Calculated properties

Na3ClBr2 (P-3m1) / SCAN+rVV10 / formation energy per atom: -2.0 eV/atom
body-centered cubic Mo / DFT (PBEsol) / stiffness matrix element C44: 111.7 GPa / ν_H: 0.298 / polycrystalline longitudinal sound velocity: 6.580 km/s / polycrystalline transverse sound velocity: 3.529 km/s / Θ_D (elastic): 472.4 K [measured: C44 109 GPa (single crystal, 293 K), Poisson's ratio 0.307, longitudinal speed of sound 6.29 km/s (293 K), transverse speed of sound 3497 m/s (bcc, polycrystal), Debye temperature 380 K (bcc, mean value)]
Np (P4/nmm, #129), under biaxial strain of +1% in the (001) plane / DFT (PBEsol) / electronic DOS in a window of about ±0.2 eV centered on the Fermi energy: 2.236 states/eV per atom / average v_F: 2.059 10⁵ m/s / mean in-plane normal stress in the tension-positive convention: 4.745 GPa
Y2FeC (Immm), no spin / DFT (PBEsol) (remark: doubtful) / lattice parameter c: 12.72 Å
dry ice (CO2), 1 GPa / r²SCAN+D3(BJ) (remark: without LO-TO splitting) / maximum zone-center phonon frequency (no LO-TO splitting): 2401 cm^-1 [measured: CO2 (alpha-CO2 (cubic), Pa-3): highest zone-centre phonon 2344 cm⁻¹ (film, 65 K, infrared transmission spectroscopy)]
CrHf2NbN4 (I-4m2) / PET-OMat-S (machine-learned potential) (remark: without LO-TO splitting) / maximum zone-center phonon frequency (no LO-TO splitting): 579 cm^-1
orthorhombic-I ZrO2 (Pbca, #61), under biaxial strain of +0.8% in the (001) plane / evGW0@PBEsol / computed minimum direct energy gap: 5.631 eV [measured: unstrained ZrO2 (monoclinic, P21/c): smallest direct gap 5.3 eV (electron energy loss spectroscopy)]
Mn5Si3 (P63/mcm, #193), under biaxial strain of +1% in the (0001) plane / DFT (PBEsol) (remark: doubtful: the average over energy may be far from the value at the Fermi level itself, and can even change the other way) / electronic DOS in a window of about ±0.4 eV centered on the Fermi energy: 1.190 states/eV per atom
Sc5BiSe4 (Immm), +1% biaxial strain in the (001) plane, other dimensions held / hybrid DFT (HSE06) / computed band gap: 0.0 eV
Ba4CaTe5 (R-3m) / DFT (r2SCAN) / V/N: 42 A^3/atom
SrP2PtO6 (R-3m) / hybrid DFT (HSE06) / computed minimum direct energy gap: 2.502 eV / median of the energy distribution of optical transitions: 8.201 eV
AgAuZnSiSe4 (I-4) / DFT (PBEsol) (remark: without LO-TO splitting) / maximum zone-center phonon frequency (no LO-TO splitting): 390 cm^-1
ordered TlBr0.8I0.2 (C2/m, #12) / DD-PBE0 / computed band gap: 3.2 eV
NaScO2 (R-3m, #166), at the lattice parameters of NaYbO2 / hybrid DFT (HSE06) / ⟨d_NN⟩: 2.281 Å / ⟨d_NN⟩ (Sc site, 6-fold coordination): 2.193 Å
BaSrPb2Se4 (P2/m, #10) / DD-PBE0 / computed band gap: 2.1 eV
SnPt2S3Se3 (P3m1, #156) / rVV10 / V/N: 22 A^3/atom
Ni4AgPdSn8 (C2/m, #12), -3% biaxial strain in (001), no Poisson relaxation / DFT (r2SCAN) / electronic DOS in a window of about ±0.4 eV centered on the Fermi energy: 0.301 states/eV per atom / total energy per atom referenced to zero strain: 28.30 meV per atom / mean in-plane normal stress in the tension-positive convention: -8.393 GPa
VSn2S4Se2 (C2/m, #12) / hybrid DFT (HSE06) (remark: doubtful: it includes the strain energy of another functional's geometry) / formation energy per atom: -0.5 eV/atom
SnSi4Ge4C (Cm, #8), under biaxial strain of +0.75% in the (100) plane / r²SCANh+SOC / total energy per atom referenced to zero strain: 1.361 meV per atom / mean in-plane normal stress in the tension-positive convention: 1.458 GPa
H3PS4 (Cm, #8) / GLLB-SC / computed band gap: 4.8 eV
ordered Hf0.5Zr0.5O3 (Pm, #6) / HSE06+D3(BJ) / computed minimum direct energy gap: 5.453 eV / median of the energy distribution of optical transitions: 11.24 eV
HfNi5As (P4/mmm, #123) / DFT (r2SCAN) / V/N: 13 A^3/atom
MoSn2S5Se (P3m1, #156) / r²SCAN+SOC / electronic DOS in a window of about ±0.2 eV centered on the Fermi energy: 0.154 states/eV per atom
C6H4ClNO (P21, #4) / mTASK (remark: doubtful) / average electron effective mass: 4.89 m_0
Rh3In4 (R-3m, #166) / mBEEF / formation energy per atom: -0.5 eV/atom
RuIr8 (I4/mmm, #139), +1.5% [100] uniaxial strain / DFT (PBEsol) / electronic DOS in a window of about ±0.2 eV centered on the Fermi energy: 0.852 states/eV per atom / total energy per atom referenced to zero strain: 5.796 meV per atom / uniaxial stress (tension positive): 8.714 GPa
Sc4AsSb2Bi (P2/m, #10) / DFT (r2SCAN) / electronic DOS in a window of about ±0.2 eV centered on the Fermi energy: 0.142 states/eV per atom
Hf2TiNiSi4 (Pmm2) / PET-OMat-S (machine-learned potential) / lowest ω_opt(Γ) (< 0 if imaginary): 40.01 cm^-1
Ba2GaNbO6 (P4/mmm, #123), -2.4% [100] uniaxial strain / DFT-LDA / total energy per atom referenced to zero strain: 6.956 meV per atom / uniaxial stress (tension positive): -7.334 GPa
β-MoSi2 (P6222, #180), -1.5% [11-20] uniaxial strain, lateral dimensions fixed / DFT (r2SCAN) / E_onset (α = 10 μm⁻¹): 1.365 eV / R(589 nm): 55.08 % / RI at 589 nm: 5.588 / absorption index k at 589 nm: 2.522 / RI at 193 nm: 2.538 / absorption index k at 193 nm: 3.664 [measured: unstrained MoSi2 (C11b, I4/mmm): refractive index 2.282 (single crystal, at 288.3 nm, along c, ellipsometry)]
MgHgSn2O6 (R3, #146) / mBJ / harmonic average of the effective mass of holes over crystal directions: 2.250 m_0
Rb2K2AuBr2Cl (P2/m, #10), under biaxial strain of +3.6% in the (001) plane / DFT-LDA / total energy per atom referenced to zero strain: 5.826 meV per atom / mean in-plane normal stress in the tension-positive convention: 0.749 GPa